Simulation summary

We ran DFT-PBEsol on Sm2Mo2C3 (space group C2/m, monoclinic) and found that its magnetic moment is 1.61 μB per atom.
When a gold substitutional on copper in CuAl7 (space group P4/mmm, tetragonal) (substitution level 1/4) is calculated with DFT-PBEsol (remark: doubtful), the density of states within about 0.4 eV of the Fermi level is 0.358 states/eV per atom.
When Ag8PdZnAl2 (space group I4mm, tetragonal) (pair in the far arrangement) is calculated with SCAN+rVV10, the density of states within about 0.4 eV of the Fermi level is 0.297 states/eV per atom.
We ran DFT-PBEsol on WPd8 (space group I4/mmm, tetragonal) and found that its formation energy is -0.14 eV per atom.
We ran DFT-r2SCAN on an indium substitutional on zinc (site 2 of 3) in ordered Mg0.5Zn0.5Se (space group P1, triclinic) (substitution level 1/6) (remark: doubtful) and found that its net spin moment of the cell is 0.333 μB and its largest spin moment on one atom is 0.085 μB.
When a neutral phosphorus vacancy (site 2 of 3) in Ga6NP5 (space group C222, orthorhombic) (supercell size: 24 atoms, reference: pure elements) is calculated with DFT-HSE06 (remark: doubtful: it includes the strain energy of another functional's geometry), the formation energy is 3.24 eV.
When Sr2BiSbO2Te3 (space group Cm, monoclinic) is calculated with DFT-PBEsol, the calculated band gap is 0.52 eV.
When the MgNiN(110) surface (space group P4/mmm, tetragonal) (6.6 Å slab) is calculated with DFT (LDA), the work function is 4.26 eV.
We ran DFT-PBEsol on GeBi2Se4 (space group R-3m, rhombohedral) ((0001) biaxial strain ε∥ = +0.8%, ordered-cell indexing) and found that its density of states within about 0.4 eV of the Fermi level is 0.454 states/eV per atom.
We ran HSE12s on the Y2ScTe2(101) surface (space group P4/mbm, tetragonal) (12.4 Å slab) and found that its density of states within about 0.2 eV of the Fermi level is 0.733 states/eV per atom.
We ran PET-MAD-S 1.6 (machine-learned potential) on La2Os4Ga3CuC2 (space group I4mm, tetragonal) (remark: doubtful: the cell and its end members may not have kept one structure) and found that its energy of mixing from LaOs2Ga2C and LaOs2Cu2C in the P4/mmm structure is -29.80 meV/atom.
We ran r2SCAN+SOC on the VRh2Ga(110) surface (space group P4/mmm, tetragonal) (3.9 Å slab) and found that its surface energy is 2.20 J/m².
When a lithium substitutional on copper in Pt3Cu2 (space group P-3m1, trigonal) (substitution level 1/14) is calculated with DFT-HSE06, the substitution energy is -0.96 eV.
We ran DFT-HSE06 on the Ag2AuGaF6(010) surface (space group C2/m, monoclinic) (8.5 Å slab) and found that its ionization energy is 7.55 eV.
We ran DFT-PBEsol on a selenium substitutional on antimony in BaMg2Sb2 (space group C2/c, monoclinic) (substitution level 1/16) and found that its lattice constant a is 11.40 Å, its lattice constant b is 8.383 Å, its lattice constant c is 8.010 Å, its mean distance from the doped site to its 4 nearest neighbours is 2.707 Å and its change in volume per atom is -0.811 %.
When Ge3C (space group R-3m, rhombohedral) is calculated with DFT-HSE06, the density of states within about 0.2 eV of the Fermi level is 0.059 states/eV per atom.
When a neutral manganese vacancy in Rb2NaMnH6 (space group P-3m1, trigonal) (60 atoms/cell) is calculated with DFT-PBEsol (remark: doubtful: differences from other cells or methods may come from unequal k-meshes, smearings or other settings), the largest spin moment on one atom is 2.358 μB.
We ran SevenNet-0 (machine-learned potential) on YNiAl4Ge2 (space group R-3m, rhombohedral) and found that its bulk modulus is 86 GPa.
We ran DFT-PBEsol on HfTaSi2C4 (space group P3m1, trigonal) and found that its calculated band gap is 0.00 eV.
When TiAl2 (space group Pmmn, orthorhombic) is calculated with DFT-PBEsol, the density of states within about 0.2 eV of the Fermi level is 0.716 states/eV per atom.
When a neutral Sb-on-P antisite in In4PAs2Sb (space group P-42m) (32-atom cell) is calculated with PBE0-1/3, the calculated widest gap near the Fermi level is 1.402 eV and the calculated gap between filled and empty levels is 1.402 eV.
When theta-Al2O3 (space group C2/m, monoclinic) is calculated with DFT-r2SCAN, the volume is 9.4 Å³ per atom. When it is measured, the volume is 9.37 Å³/atom (diffraction).
When a neutral carbon vacancy in V3C (space group Pmmn, orthorhombic) (32 atoms/cell) is calculated with DFT-PBEsol, the density of states within about 0.4 eV of the Fermi level is 0.749 states/eV per atom.
When Y substituting for Ag in AgInTe2 (space group I-42d) (1 in 8) is calculated with DFT-HSE06 (remark: doubtful), the substitution energy is -0.33 eV.
When a tellurium substitutional on sulfur (site 2 of 4) in a sheet of TaMo3S4Se4 (substitution level 1/12) is calculated with DFT-HSE06, the density of states within about 0.4 eV of the Fermi level is 0.196 states/eV per atom.
We ran r2SCAN+rVV10 on Sr3Co2O4Cl2 (space group I4/mmm, tetragonal) and found that its magnetic moment is 0.43 μB per atom.
We ran OFR2 on Ti6TaIn5 (space group Cmmm, orthorhombic) and found that its density of states within about 0.4 eV of the Fermi level is 0.924 states/eV per atom.
We ran DFT-PBEsol on the Ti4CoPd(101) surface (space group P4/mmm, tetragonal) (11.4 Å slab) and found that its work function is 3.35 eV.
When a manganese substitutional on vanadium in CsCl-type VRu (25% Mn-doped) is calculated with HISS, the spin polarisation near the Fermi level is 63.80 %, the net spin moment of the cell is 6.388 μB and the largest spin moment on one atom is 4.197 μB.
We ran DFT-HSE06 on the TaMo8(100) surface (space group I4/mmm, tetragonal) (9.4 Å slab) and found that its calculated band gap is 0.00 eV.
When an iron substitutional on palladium in PdIn (space group Pm-3m, cubic) (25% Fe-doped) is calculated with LDA (VWN), the density of states within about 0.4 eV of the Fermi level is 0.368 states/eV per atom, the spin polarisation near the Fermi level is 1.69 %, the net spin moment of the cell is 1.836 μB and the largest spin moment on one atom is 2.095 μB.
We ran DFT-PBEsol on Cu3In2GaSe6 (space group C2, monoclinic) and found that its calculated gap between filled and empty levels is 0.000 eV.